Calculations on the strontium magnesium chromium hydride SrMg<sub>2</sub>CrH<sub>8</sub> (P-3m1, trigonal) with r2SCAN yield a volume of 10 Å³/atom. Calculations on SrEuI2F2 (P4mm) with r2SCAN+rVV10 yield an electron mass (in the ab plane) of 0.64 m_e and an electron mass (along c) of 0.57 m_e. Calculations on intermetallic Zr<sub>3</sub>Rh<sub>2</sub>PdAl<sub>3</sub> (P-62m, hexagonal) with r2SCAN (remark: metallic, and in good metals electrons carry most of the heat) yield a bulk over shear modulus of 2.65, a longitudinal sound speed of 5.73 km/s, a transverse sound speed of 2.87 km/s, a mean sound speed of 3.22 km/s, a Debye temperature of 370 K and a minimum lattice thermal conductivity of 0.95 W/(m K). With r2SCAN+rVV10, we obtain for KOH·4H<sub>2</sub>O (P2<sub>1</sub>/c, monoclinic) an electron effective mass of 0.52 m_e. Calculations on Y<sub>3</sub>Ge<sub>2</sub>Se (Immm, orthorhombic) with r2SCAN yield a reflectance (450 nm) of 31 %, a reflectance (550 nm) of 32 %, a reflectance (633 nm) of 36 % and a reflectance (650 nm) of 37 %. With HSE06, we obtain for the silver magnesium manganese chloride Ag<sub>2</sub>MgMnCl<sub>6</sub> (R3, rhombohedral) a computed least direct gap of 4.39 eV. Calculations on intermetallic TiCu<sub>5</sub>Zn<sub>6</sub> (Immm, orthorhombic) with r2SCAN yield a mean Bader charge (Ti) of 1.25 e, a mean Bader charge (Cu) of -0.26 e and a mean Bader charge (Zn) of 0.01 e. Calculations on intermetallic In<sub>12</sub>Sn<sub>6</sub>Bi (R-3m, rhombohedral) with r2SCAN yield a reflectance (450 nm) of 80 %, a reflectance (550 nm) of 80 %, a reflectance (633 nm) of 82 % and a reflectance (650 nm) of 82 %. Calculations on the tin sulfide Sn<sub>4</sub>S<sub>5</sub> (I4/m, tetragonal) with r2SCAN+rVV10 yield a permittivity at 633 nm (ε1) of 12 and a permittivity at 633 nm (ε2) of 4.4. With HSE06, we obtain for the silver tin chloride AgSnCl<sub>6</sub> (C2/m, monoclinic) a sizes of the largest moments within atomic spheres (Ag) of 0.41 μB and a sizes of the largest moments within atomic spheres (Cl) of 0.12 μB. With r2SCAN+U, we obtain for NaMoSiO5 (C2/c) an effective density of valence states at 300 K of 4.7e+19 per cm³, a distance to the next valence band of its spin of 0.00 eV and a distance to the valence top of the other spin of 1.82 eV. With r2SCAN+U, we obtain for K2Cu3RuF12 (R-3m, No. 166) a magnetisation of 0.13 T. Calculations on B2AsP (P-4m2) with r2SCAN yield a shear modulus of 154 GPa, a Young's modulus of 347 GPa, a Poisson ratio of 0.13, a density of 4.19 g/cm³, a hydrostatic bulk modulus of 155 GPa and a universal anisotropy index of 0.13. With r2SCAN, we obtain for intermetallic CuIn<sub>4</sub> (P4/mmm, tetragonal) a field gradient Vzz (Cu) of 0.41 ×10²¹ V/m², a field gradient's asymmetry (Cu) of 0.00, a quadrupole coupling size (Cu) of 2.19 MHz, a highest NQR line (Cu) of 1.10 MHz, a field gradient Vzz (In) of 8.13 ×10²¹ V/m² and a field gradient's asymmetry (In) of 0.37. Calculations on the barium zirconium arsenide BaZrAs<sub>2</sub> (R3m, rhombohedral) with r2SCAN+rVV10 yield a permittivity at 633 nm (ε1) of 2.6 and a permittivity at 633 nm (ε2) of 8.9. Calculations on Ca2PbSnTe4 (I4/mmm) with r2SCAN+rVV10 yield a hole mass (in the ab plane) of 0.080 m_e and a hole mass (along c) of 0.15 m_e. Calculations on the rubidium tantalum tungsten oxide RbTaWO<sub>6</sub> (Ima2, orthorhombic) with r2SCAN yield a distance to the next valence band of 0.00 eV. With r2SCAN, we obtain for intermetallic TiVFe<sub>4</sub> (F-43m, cubic) an interband ε2 (0.5 eV) of 70, an interband ε2 (0.75 eV) of 67, an interband ε2 (1 eV) of 34, an interband ε2 (1.25 eV) of 34, an interband ε2 (1.5 eV) of 41 and an interband ε2 (2 eV) of 32. Calculations on the lead nickel molybdenum oxide PbNiMo<sub>2</sub>O<sub>8</sub> (P-3m1, trigonal) with r2SCAN+U shifted to the HSE06 gap yield a refractive index at long wavelengths of 2.06, an electronic permittivity of 4.26, a refractive index at 589 nm of 2.13, a birefringence at long wavelengths of 0.017, a birefringence at 589 nm of 0.032 and a Abbe number of 24. With r2SCAN+rVV10, we obtain for C<sub>6</sub>Cl<sub>10</sub> (P2<sub>1</sub>/c, monoclinic) a volume of 20 Å³/atom. Experiment gives C6Cl10 (P21/c) a volume of 20.72 Å³/atom (193 K, diffraction). Calculations on ZnFe4F12 (C2/m) with r2SCAN+U yield an elastic constant (C11) of 95.1 GPa, an elastic constant (C12) of 30.5 GPa, an elastic constant (C13) of 59.3 GPa, an elastic constant (C22) of 143 GPa, an elastic constant (C23) of 34.9 GPa and an elastic constant (C33) of 138 GPa. Calculations on the lanthanum nickel silicide La<sub>2</sub>Ni<sub>2</sub>Si (Immm, orthorhombic) with r2SCAN yield a width of hyperbolic range of 0.00 eV and a mean interband ε2 from 800 to 2500 nm of 35. Calculations on Mg4Au2Ga5 (P2/m) with r2SCAN yield a resistivity times mean free path along worst axis of 16.1 ×10⁻¹⁶ Ω m². Calculations on intermetallic Hf<sub>2</sub>CuGa<sub>3</sub> (Cm, monoclinic) with r2SCAN yield a states at the Fermi level of 0.33 per eV per atom.